Al31InN32 in P-43m / r2SCAN meta-GGA / bulk modulus B0: 208 GPa
As4SiSnZn2 in I-4 / r2SCAN+rVV10 / bulk modulus B0: 71 GPa
BiFeO3 in R-3 / r2SCAN+U / bulk modulus B0: 35 GPa; vs experimental value: BiFeO3 (R3c): bulk modulus = 100 GPa (powder, synchrotron XRD in a diamond anvil cell at room temperature)
CoNbSn in F-43m / r2SCAN meta-GGA / bulk modulus B0: 169 GPa